DFT results

crystal; symmetry; expt.; theory; average volume per atom [A^3/atom]
Sc2Rh4GeSi; Amm2; -; r2SCAN; 15.2
TiCo4Al; F-43m; -; r2SCAN; 12.2
MgPt4P6; C2/c; -; r2SCAN; 16.7
CoAu2Sn4; C2/m; -; r2SCAN; 21.7
Cu4IBr2Cl; I-42m; -; r2SCAN; 22.8
Hf3Co2Si3; Cmcm; -; r2SCAN; 15.0
Dy2Se3; Pnma; -; r2SCAN; 24.4
CrHfSe4; P2/m; -; r²SCAN+rVV10; 22.6
RhPt4B3; Cc; -; r2SCAN; 12.4
BaSrZn2Ge2; P-3m1; -; r2SCAN; 26.0
V3Mo2Mn; Cmmm; -; r2SCAN; 13.9
Nd3Si2O8Cl; C2/c; volume = 13.94 Å³/atom (diffraction); r2SCAN; 14.1
Ag5Al3; P1; -; r2SCAN; 16.4
RaInSb; Pnma; -; r²SCAN+rVV10; 38.5
MnCu5; C2/m; -; r2SCAN; 12.0
Ca5Rh2Ag2; Cmce; -; r2SCAN; 25.4
NaInNpCl6; P-31c; -; r²SCAN+rVV10; 30.6
CsNaNpBr6; P-31c; -; r²SCAN+rVV10; 41.1
BaPtSb2; P2/m; -; r²SCAN+rVV10; 29.0
Sr2SnAs2; P4/mbm; -; r²SCAN+rVV10; 27.4
Ba5InI4; I4/m; -; r²SCAN+rVV10; 43.8
TlAcW2O8; C2/c; -; r2SCAN; 15.1
BaMgSbF7; P21/c; -; r2SCAN; 15.2
RbCr2SnO8; C2/m; -; r²SCAN+U; 16.5